Calculated properties

## Cd4HgS5 (R3m)
GGA-PBE results
me*: 0.08 m_0

## rhombohedral bismuth iodide, two-dimensional (2D) nanosheet, 1 layer
r2SCAN+D3(BJ) results
me*: 0.44 m_0

## lanthanum lutetium oxide (Imma)
GGA-PBEsol results
me*: 0.78 m_0

## zinc-blende CdSe (F-43m)
r2SCAN+D3(BJ) results
me*: 0.10 m_0
experimental value: CdSe (F-43m): electron mass = 0.119 m_e (film, doped, 10.5 nm, 4.2 K, cyclotron resonance)

## Mo4S3Se5 (Pm)
LDA results
remark: doubtful
me*: 0.55 m_0

## ZnTiAs2S8 (C2)
LDA results
remark: doubtful: the gap is so narrow that the bands may be inverted
me*: 1.08 m_0

## Zr4Co4BiSb3 (P-43m)
GGA-PBEsol results
me*: 1.65 m_0

## indium monotelluride (P6_3/mmc), two-dimensional (2D) nanosheet, 3 layers
LDA results
me*: 0.11 m_0

## Zn6P3I2Br (P31m)
r²SCAN results
me*: 0.24 m_0

## In4Ga4As3P5 (Amm2)
PBE+D3 results
me*: 0.05 m_0

## Sn3S2Se4 (R3)
LDA results
me*: 0.27 m_0

## HfSiTe4 (Cmc2_1)
rev-vdW-DF2 results
remark: doubtful
me*: 0.33 m_0

## Al3GaSbAs3 (R3m)
r²SCAN results
me*: 0.15 m_0

## Sr2CdSi2O7 (P-421m)
GGA-PBEsol results
me*: 0.44 m_0

## orthorhombic germanium monosulfide, two-dimensional (2D) nanosheet, 1 layer
rev-vdW-DF2 results
me*: 0.88 m_0

## SnGeS4 (I4_1/a), two-dimensional (2D) nanosheet, 3 layers
PBE+D3(BJ) results
me*: 0.23 m_0

## VSn3O8 (Immm)
GGA-PBE results
remark: doubtful
me*: 2.95 m_0

## SnGe2SiO8 (Pm)
GGA-PBE results
me*: 0.24 m_0

## MoSeTe (R3m), two-dimensional (2D) nanosheet, 1 layer
PBE+D3(BJ) results
remark: doubtful
me*: 0.61 m_0

## 2H-tungsten disulphide, two-dimensional (2D) nanosheet, 3 layers
vdW-DF2 results
me*: 0.35 m_0

## KLiTaNbO6 (R3)
mBJ results
me*: 1.12 m_0

## Zr3Si3N8 (R3)
GGA-PBEsol results
remark: doubtful
me*: 1.07 m_0

## Ga2Al2Sb3As (Cm)
GGA-PBE results
remark: doubtful: the gap is so narrow that the bands may be inverted
me*: 0.04 m_0

## lead tetrafluoride (I4/mmm), two-dimensional (2D) nanosheet, 1 layer
r2SCAN+D3(BJ) results
me*: 0.98 m_0